Calculated properties

Compound; Symmetry; Method; Result; measured
MgZrN₂; I4₁/amd; HSE06; theoretical direct band gap 1.60 eV; -
BaCuTeF; P4/nmm; HSE06; theoretical direct band gap 1.94 eV; band gap 2.3 eV (298 K, bulk sample)
Na₂CuP; Cmcm; HSE06; "theoretical direct band gap 1.47 eV; volumetric mass density 2.95 g/cm³; ΔE vs. competing phases -40 meV atom⁻¹"; -
ordered Sn₀.₅Ge₀.₅Se; Pmc2₁; HSE06; theoretical direct band gap 1.48 eV; -
columbite-type CdV₂O₆; -; HSEsol; "theoretical direct band gap 3.85 eV; volumetric mass density 5.34 g/cm³; ΔE vs. competing phases 41 meV atom⁻¹"; CdV2O6 (C2/m): density 4280 kg/m³
alpha'-Sr₂SiO₄; -; HSE06; "theoretical direct band gap 6.24 eV; theoretical band-gap energy (incl. SOC) 6.24 eV"; -
ilmenite-type NaNbO3; R-3; HSE06; "theoretical direct band gap 5.66 eV; theoretical band-gap energy (incl. SOC) 5.66 eV"; NaNbO3 (Pbcm): smallest direct gap 4.45 eV (295 K, spectroscopic ellipsometry), band gap 3.26 eV
Sr2Ga2S5; Pbca; HSE06; "theoretical direct band gap 3.72 eV; theoretical band-gap energy (incl. SOC) 3.72 eV"; -
P₂S₃; Pnma; HSE06+D3; "theoretical direct band gap 1.32 eV; volumetric mass density 2.77 g/cm³; ΔE vs. competing phases 155 meV atom⁻¹"; -
α-Al₂O₃; -; r²SCAN; theoretical direct band gap 7.14 eV; band gap 8.8 eV (α, 300 K)
La₄Au₂O₉; Pbcn; r²SCAN; theoretical direct band gap 2.43 eV; -
PaTaO5; C2/c; HSE06; "theoretical direct band gap 4.43 eV; theoretical band-gap energy (incl. SOC) 4.37 eV"; -
wolframite-type ScTaO₄; P2/c; HSE06; "theoretical direct band gap 5.83 eV; theoretical band-gap energy (incl. SOC) 5.82 eV; volumetric mass density 6.91 g/cm³; ΔE vs. competing phases -68 meV atom⁻¹"; -
Sr₂Cu₂ZrSe₅; C2/m; HSE06; theoretical direct band gap 0.83 eV; -
Tl₂BaO₂; R-3m; HSE06; "theoretical direct band gap 2.58 eV; theoretical band-gap energy (incl. SOC) 2.30 eV"; -
Ca₄HfN₄; P-1; r²SCAN; theoretical direct band gap 1.74 eV; -